DFT results

Q: What does GFN1-xTB (tight binding) give for ZrMoSe4 [P-6m2] (remark: doubtful: it relaxed to a cell whose proportions differ from the given one's by over 8%; without LO-TO splitting)?
A: The top zone-centre optical mode is 265 cm-1.

Task: estimate the SevenNet-l3i5 (machine-learned potential) result for Ge3C [P2/m] (+2.4% biaxial strain in the (001) plane, other dimensions held) (remark: doubtful: it relaxed to a cell whose proportions differ from the given one's by over 8%).
Answer: energy difference ΔE with respect to the unstrained lattice 9.644 meV/atom and average in-plane stress (tensile positive) 3.251 GPa

Q: What does HSE06 give for the yttrium ytterbium aluminum oxide YYbAl2O6 [P-3m1, no. 164] (remark: 4f levels left out)?
A: The calculated minimum vertical band gap is 5.774 eV.

Q: What does PET-OMAD-S (machine-learned potential) give for ordered Cd0.5Zn0.5O [P3m1, no. 156] (remark: without LO-TO splitting)?
A: The top zone-centre optical mode is 532 cm-1.

Q: What does PBE give for cubic SZO [Pm-3m, no. 221] (+3% biaxial strain in the (111) plane, other dimensions held)?
A: The hole effective mass (harmonic mean over directions) is 1.377 m0, the energy difference ΔE with respect to the unstrained lattice is 26.54 meV/atom and the average in-plane stress (tensile positive) is 9.419 GPa.

Task: estimate the PBEsol result for rutile hafnia [P4_2/mnm, no. 136] (-0.8% biaxial strain in the (001) plane).
Answer: calculated minimum vertical band gap 3.948 eV
In the lab, unstrained HfO2 (phase not stated) shows a smallest direct gap of 5.9 eV.

Task: estimate the CHGNet 0.3.0 (machine-learned potential) result for yttrium hexaboride [Pm-3m, no. 221] (+2.25% biaxial strain in the (111) plane).
Answer: atomic volume 10 Å³/atom

Q: What does PBE give for RuFe2Pt intermetallic [P4/mmm, no. 123] (remark: not the ground state)?
A: The calculated density is 12.35 g cm⁻³, the average nearest-neighbor distance is 2.593 Å, the cell parameter a is 3.036 Å, the cell length c is 5.947 Å and the average distance from the Pt site to its 14 nearest neighbors is 2.807 Å.

Task: estimate the r2SCAN result for ordered In0.6Ga0.4Sb [Cm, no. 8].
Answer: atomic volume 33 Å³/atom

Q: What does GW (G0W0@PBE) give for Li4PCl [R-3m, no. 166] (-1% biaxial strain in the (0001) plane)?
A: The calculated E_g is 1.9 eV.

Task: estimate the vdW-DF result for the tin platinum sulfide Sn3PtS8 [R-3m, no. 166].
Answer: min. optical phonon freq. at Γ (imag. as negative) 66.89 cm-1

Q: What does MACE-MPA-0 (machine-learned potential) give for silver niobate [Pm-3m, no. 221]?
A: The atomic volume is 13 Å³/atom.
As measured, AgNbO3 (Pbcm) has a volume of 12.15 Å³/atom (292 K, diffraction).

Task: estimate the r2SCAN result for TaNbSb2O10 [Pm, no. 6].
Answer: hole effective mass (harmonic mean over directions) 1.764 m0

Task: estimate the PW91 result for β-silicon nitride (+2% biaxial strain in the (10-10) plane, other dimensions held).
Answer: hole effective mass (harmonic mean over directions) 0.999 m0

Q: What does GW (G0W0@PBE) give for half-Heusler TiPtSn?
A: The calculated minimum vertical band gap is 1.874 eV.

Q: What does PET-MAD-S 1.6 (machine-learned potential) give for the sodium lithium cadmium bromide Na3Li3CdBr8 [C2/m, no. 12] (-1.5% biaxial strain in the (100) plane)?
A: The atomic volume is 25 Å³/atom.

Q: What does LDA give for α-quartz-type ferric phosphate [P3_121, no. 152] (remark: not the ground state)?
A: The largest atomic spin magnetic moment is 3.851 Bohr magnetons.
Measurements on FePO4 (Pnma) find an ordered moment of 4.15 μB (for Fe, at 2 K, by neutron diffraction, on a powder).

Task: estimate the GW (G0W0@PBE) result for SnSiO4 [I-4].
Answer: calculated E_g 5.9 eV

Q: What does MACE-MPA-0 (machine-learned potential) give for molybdenum monoarsenide [P6_3/mmc, no. 194]?
A: The atomic volume is 16 Å³/atom.

Q: What does PBEsol give for AgAl intermetallic [P-6m2, no. 187] (+2% biaxial strain in the (0001) plane)?
A: The out-of-plane strain normal to (0001) is -1.814 %.

Q: What does PBE give for the magnesium cadmium gallium oxide MgCdGa4O8 [F-43m, no. 216] (remark: doubtful)?
A: The hole effective mass (harmonic mean over directions) is 3.552 m0.

Task: estimate the r2SCAN result for NiCu2Zn intermetallic [P4/mmm, no. 123].
Answer: density of states N(E) averaged over approximately E_F ± 0.2 eV 0.269 states/eV per atom and mean Fermi velocity ⟨v_F⟩ 6.575 10⁵ m/s

Task: estimate the r2SCAN result for α-cristobalite SiO2 [P41212] (+3.38% shear strain between [110] and [001]).
Answer: calculated E_g 6.2 eV
Measurements on unstrained SiO2 (amorphous, fused silica) find a band gap of 9.0 eV (298 K).

Task: estimate the GW (G0W0@PBE) result for ferroelectric LiTaO3 [R3c].
Answer: calculated minimum vertical band gap 5.221 eV
When it is measured, the smallest direct gap is 4.9 eV (298 K).